First-principles data

When ordered Ta0.5Nb0.5 (space group #221) is calculated with GGA-PBEsol, the intrinsic resistivity at 300 K is 13.9 μΩ cm. When Ta0.5Nb0.5 (alloy, Im-3m) is measured, the resistivity is 16.66 μΩ cm (300 K, drawn wire).
We ran r²SCAN on InGeO3 (space group P-31m) and found that its CBM effective mass is 0.26 mₑ.
We ran r2SCAN+rVV10 on antimony oxychloride (space group #11) and found that its atomic volume is 21.9 Å³/atom. Experiment gives SbOCl (P21/c) a volume of 22.66 Å³/atom (diffraction).
When KBi(CO3)2 (space group #148) is calculated with HSE06, on the structure from r2SCAN, the ε∞ (HSE06) is 2.95.
When CsBiNb2O7 (space group Pmc21) is calculated with HSE, the calculated Eg^dir is 4.11 eV, the calculated E_gap with SO coupling is 3.99 eV, the density is 6.16 g cm⁻³ and the ΔE vs. competing phases is 0 meV atom⁻¹.
We ran r²SCAN on CsUTaO6 (space group Pnma) and found that its density is 6.83 g cm⁻³, its ΔE vs. competing phases is -13 meV atom⁻¹ and its cohesive energy per atom is 6.56 eV atom⁻¹.
When rubidium sodium lead oxide (Rb3NaPb4O6) (space group #146) (compare: mixture) is calculated with RPBE, the RPBE equilibrium volume is 26.51 Å³/atom and the energy of formation E_f at the RPBE level is -1.117 eV atom⁻¹.
When rock salt zirconium nitride (space group #225) is calculated with isotropic Eliashberg theory in PBEsol, the superconducting Tc within the isotropic approximation to Eliashberg theory is 8.4 K. Experimentally, it has a superconducting temperature of 9.45 K.
When Y3MgN (space group Pm-3m) is calculated with GGA-PBE, the E_form is -0.72 eV atom⁻¹.
We ran r2SCAN+rVV10 on lead lutetium copper sulfide (PbLuCuS3) (space group #63) and found that its wavenumber of the lowest optical phonon at the Γ point is 18 1/cm and its frequency of the highest optical mode at the Γ point (LO–TO splitting included) is 310 1/cm.
We ran r²SCAN on CaNbO3(OH) (space group Pc) and found that its static dielectric constant ε0 is 30.6.
We ran r²SCAN on OsCu2AlSi (space group I4mm) and found that its atomic volume is 12.4 Å³/atom.
When vanadyl hydroxide (space group #38) is calculated with r2SCAN+rVV10, the maximum local magnetic moment is 0.70 μ_B, the volume magnetization μ0M is 0.00 T and the energy change from FM to the most stable non-FM ordering is -13 meV per magnetic atom.
When sodium cadmium oxide (Na4CdO3) (space group #44) is calculated with r²SCAN, the total magnetic moment per atom is 0.00 μB/atom.
We ran r2SCAN+rVV10, for the best-conducting or the mean polarisation on zirconium silicon selenide (space group #129) (remark: above a zero of ε1 at 1.50 eV that is too damped to count) and found that its energy of the first plasmon for the polarisation of highest conductivity or averaged over polarisations is 19.77 eV.
We ran HSE06, of the electrons alone, at long wavelengths on ZrV2O7 (space group R-3m) and found that its refr. index is 1.807 and its refractive index anisotropy (Δn) is 0.018.
We ran r²SCAN on TaRuAs (space group F-43m) and found that its E_form is -0.52 eV atom⁻¹.
When MgAl3Te4I (space group R3m) is calculated with r2SCAN+rVV10, the atomic volume is 31.7 Å³/atom.
We ran an independent-particle absorption spectrum (r2SCAN+rVV10, shifted to HSE06's gap) on calcium beryllium arsenide (CaBe2As2) (space group #164) (remark: by direct transitions alone, 1.21 eV above the indirect gap) and found that its photon energy at α = 1 × 10⁴ cm⁻¹ is 2.46 eV.
We ran HSE on TaSe2Cl2 (space group #12) and found that its calculated Eg^dir is 1.27 eV.
When the La-Mg-Cu compound La2MgCu2 (space group #65) is calculated with r²SCAN, the phonon-limited electrical resistivity at 300 K in the lowest-resistivity direction is 47.35 μΩ cm, the ρ_max/ρ_min over crystal directions is 1.36, the phonon-limited resistivity at 77 K from the Ziman formula (r2SCAN) is 12.03 μΩ cm, the r2SCAN phonon-limited TCR at 300 K is 0.344 % per K, the electron transport lifetime τtr at 300 K (Drude model, r2SCAN) is 7.3 fs and the plasma energy ħω_p (r2SCAN) is 3.43 eV.
When titanium dioxide(B) (space group #12) (temperature: 300) is calculated with Boltzmann equation in r2SCAN, the directionally averaged lattice contribution to the thermal conductivity at 300 K (DFT, r2SCAN) is 8.7 W/m·K, the lattice thermal conductivity along the least conductive direction at 300 K (BTE, r2SCAN) is 7.35 W/m·K, the anisotropy factor κ_lat(max)/κ_lat(min) at T = 300 K from the BTE with the r2SCAN meta-GGA is 1.47, the average phonon linewidth-to-frequency ratio at 300 K from the Boltzmann transport equation with r2SCAN is 2.9 % and the fractional contribution of intermode tunnelling to κph at T = 300 K from the phonon Boltzmann equation in r2SCAN is 8 %. Measurements on TiO2 (P42/mnm) find a thermal conductivity of 8.4 W/(m K) (polycrystal, 300 K, sample density 4.175 g/cm3).
We ran r²SCAN on rubidium titanium fluoride (RbTiF5) (space group #59) and found that its calculated band-gap energy is 4.65 eV.
We ran HSE on A-type yttrium oxide (space group #164) and found that its total magnetic moment per atom is 0.00 μB/atom.
When magnesium gallium telluride (MgGa2Te4) (space group #82) is calculated with r²SCAN (remark: without LO-TO splitting), the top zone-centre optical mode is 253 1/cm.
When Hg3Ge3Si5O17 (space group P1) is calculated with an independent-particle absorption spectrum (r2SCAN, shifted to HSE06's gap), the birefringence at 589 nm is 0.487, the index of refraction n for 589 nm light is 1.83 and the calculated offset of the absorption edge above Eg is 0.10 eV.
We ran GGA-PBEsol on Ta2N (space group P-3m1) and found that its phonon-limited electrical resistivity at 300 K in the lowest-resistivity direction is 10.90 μΩ cm, its ρ_max/ρ_min over crystal directions is 1.59 and its ρ(300 K) for 8 nm × 8 nm wire is 21.4 μΩ cm.
We ran HSE on Li5Ca9(BO3)7F2 (space group #1) and found that its calculated Eg^dir is 6.02 eV.
When yttrium aluminum selenide (YAlSe3) (space group #6) is calculated with r2SCAN+rVV10, the atomic volume is 27.7 Å³/atom.
We ran r2SCAN+D4 on platinum(II) iodide (space group #58) and found that its CBM effective mass is 0.99 mₑ.
We ran r2SCAN+rVV10 on C10H8 (space group P21/c) and found that its E_form is 0.00 eV atom⁻¹. Experiment gives C10H8 (P21/c) a formation enthalpy of 78.53 kJ/mol (298.15 K, combustion calorimetry).
We ran r2SCAN, from the Fermi surface on La2C2Cl (space group #15) and found that its directionally averaged Drude plasma energy is 2.84 eV.